First-principles data

Compound	Space group	Case	Theory	Remark	Result	experimental value
AgSbS2	R-3	on the lattice of AgAsS2	PBEsol	-	average nearest-neighbour interatomic distance 2.489 Å; average distance from the Sb site to its 3 nearest neighbors 2.504 Å	-
indium gallium aluminum phosphide (In3GaAl2P6)	P3m1, no. 156	-	PBEsol	-	formation energy per atom -0.33 eV/atom	-
Ge1 Ni2 Si1	Pmn21, no. 31	+3% biaxial strain in the (001) plane	PBE	-	maximum first-shell Ge–neighbour separation r_max 2.875 Å; relative change in the (001) interplanar spacing -3.342 %	-
O2 Sr1 Te1 Zr1	P4/mmm, no. 123	-	r2SCAN+D3(BJ)	-	formation energy per atom -2.45 eV/atom	-
Mo3CrN4	P-6m2	-0.8% biaxial strain in the (0001) plane	PBE	-	electronic density of states near the Fermi level (within about 0.2 eV) 0.539 states/eV per atom; strain energy 2.764 meV atom⁻¹; mean in-plane normal stress in the tension-positive convention -5.777 GPa	-
chalcopyrite AgGaTe2	-	-	PBEsol	-	computed electronic band gap 0.27 eV	band gap 1.32 eV (chalcopyrite, 298 K, direct)
scandium lutetium tantalum oxide (ScLuTa2O8)	P2, no. 3	-	PBEsol	-	orientationally averaged effective hole mass (harmonic average) 2.211 m_e	-
diamond (C)	-	-3% biaxial strain in the (001) plane, other dimensions held	PBEsol	-	effective mass of electrons 0.39 m_e	unstrained C (diamond, Fd-3m): electron mass 0.386 m_e (single crystal, conductivity, time-resolved cyclotron resonance)
Nb1 S7 Se1 W3	P3m1, no. 156	-	MACE-MPA-0 (machine-learned potential)	doubtful: it includes the strain energy of another functional's geometry	formation energy per atom -0.81 eV/atom	-
R-Nb2O5	C2/m, no. 12	+1.5% uniaxial strain along [010]	PBE	-	strain energy 2.046 meV atom⁻¹; uniaxial tensile stress (negative in compression) 3.034 GPa	-
WMoSe2Te2	P3m1	-1.5% biaxial strain in the (0001) plane	PBE+D3(BJ)	-	a 3.331 Å; lattice parameter c 13.26 Å; mass per unit volume 9.033 g/cm³; average nearest-neighbour interatomic distance 2.588 Å; minimum distance from Mo to its nearest neighbors 2.525 Å; maximum first-shell Mo–neighbour separation r_max 2.699 Å	-
Si3GeN4SeO	P1	-	r2SCAN	-	volume 13.0 Å³/atom	-
yttrium scandium indium oxide (YScIn2O6)	P-3m1, no. 164	-	PBE	-	formation energy per atom -2.48 eV/atom	-
Mo3 S4 Se4 W1	Cm, no. 8	+1.5% uniaxial strain along [001]	PBE+D3(BJ)	-	effective mass of electrons 0.58 m_e	-
scandium nitride (ScN)	P63/mmc, no. 194	-1.5% biaxial strain in the (0001) plane	PET-OMat-S (machine-learned potential)	-	strain energy 6.484 meV atom⁻¹; mean in-plane normal stress in the tension-positive convention -5.294 GPa	-
TaNb4N5	P-6m2	+2.4% biaxial strain in the (11-20) plane	r2SCAN	-	a 2.995 Å; lattice parameter c 14.74 Å; mass per unit volume 9.193 g/cm³; average nearest-neighbour interatomic distance 2.246 Å; minimum distance from Ta to its nearest neighbors 2.241 Å; maximum first-shell Ta–neighbour separation r_max 2.278 Å	-
lead niobium tin oxide (Pb2NbSnO6)	P4/mmm, no. 123	-	SevenNet-0 (machine-learned potential)	-	volume 14.1 Å³/atom	-
aluminum tantalum niobium oxide (Al2TaNbO8)	Cm, no. 8	-	PBEsol	-	effective mass of electrons 1.44 m_e	-
tin oxide (SnO)	Pmn21, no. 31	-	PBE+D3(BJ)	doubtful	unit-cell parameter b 5.722 Å; lattice parameter c 3.867 Å; maximum first-shell O–neighbour separation r_max 2.169 Å	-
Mg2Pb intermetallic	P-3m1, no. 164	-	PET-MAD-S 1.6 (machine-learned potential)	-	C44 13.02 GPa; ν (Hill average) 0.323; longitudinal sound velocity v_l (polycrystalline) 3.232 km s⁻¹; transverse acoustic velocity v_T in polycrystalline form 1.652 km s⁻¹; Debye characteristic temperature from elastic data 188.3 K	Mg2Pb (Fm-3m): Poisson's ratio 0.21, Debye temperature 244 K
3C-SiC	F-43m, no. 216	+1.2% shear strain between [001] and [110]	PBE+D4	doubtful	effective mass of electrons 0.29 m_e	unstrained SiC (3C, F-43m): electron mass 0.32 m_e (conductivity)
rock-salt CdS	Fm-3m	-	PBE	-	volume 20.8 Å³/atom	CdS (F-43m): volume 24.81 Å³/atom (diffraction)
Ga1 Sb1 Te3	R3m, no. 160	-	PBE+D3	-	electronic density of states near the Fermi level (within about 0.2 eV) 0.327 states/eV per atom	-
cesium yttrium tin oxide (CsYSn2O6)	I-42m, no. 121	-	SevenNet-l3i5 (machine-learned potential)	-	wavenumber of the lowest-lying optical phonon at the Brillouin zone centre (negative if imaginary) -181.5 cm^-1	-